formula	space group	system	measured	method	remark	result
Co1 Fe1 Li2 O4	C2/m	-	-	DFT-LDA	doubtful: it includes the strain energy of another functional's geometry	formation enthalpy -1.78 eV per atom
Ga3 N2 Sb1	P3m1	-	-	r2SCAN meta-GGA	-	near-Fermi-level density of states (DOS, window half-width ≈ 0.4 eV) 0.169 states/eV per atom
Co3 Pt1 Si8	C2/m	-	-	r2SCAN meta-GGA	-	near-Fermi-level density of states (DOS, window half-width ≈ 0.4 eV) 0.256 states/eV per atom
Hf1 O6 Ru1 Sr2	I4/m	-	-	GGA-PBE	doubtful: it includes the strain energy of another functional's geometry	formation enthalpy -2.54 eV per atom
Al1 Fe1	Pm-3m	-	formation enthalpy -50 kJ/mol (thermochemical measurement)	DFT-LDA	-	formation enthalpy -0.45 eV per atom
Cd5 Te6 Zn1	P3m1	(11-20) biaxial strain, ε = +0.75%	-	DFT-LDA	-	effective mass of electrons 0.06 m₀
Al1 Co2 Ta1	P4/mmm	-	-	GGA-PBE	-	min. optical phonon freq. at Γ (imag. as negative) 139.2 cm-1
CdHgSSe	R3m	+2.4% uniaxial strain along [0001], other dimensions held	-	PET-OMAD-S (machine-learned potential)	-	min. optical phonon freq. at Γ (imag. as negative) 27.75 cm-1
NaSr2SiBr	P4mm	-	-	r2SCAN meta-GGA	-	calculated E_gap 0.00 eV
In6 Se7	P21/m	-0.8% uniaxial strain parallel to [010]	-	GGA-PBEsol	-	total energy per atom referenced to zero strain 0.321 meV atom⁻¹; uniaxial stress (tension positive) -0.492 GPa
rock-salt TiN	-	+3% uniaxial strain parallel to [001]	-	r2SCAN meta-GGA	without LO-TO splitting	highest-frequency Γ mode without LO–TO splitting 531 cm-1
ilmenite NiTiO3	R-3	(0001) biaxial strain, ε = +2.4%	unstrained NiTiO3 (R-3): ordered moment 2.25 μB (powder, for Ni, neutron diffraction)	GGA-PBE	-	largest on-site spin moment 1.534 Bohr magnetons; total energy per atom referenced to zero strain 12.80 meV atom⁻¹; mean biaxial stress (tension positive) 8.431 GPa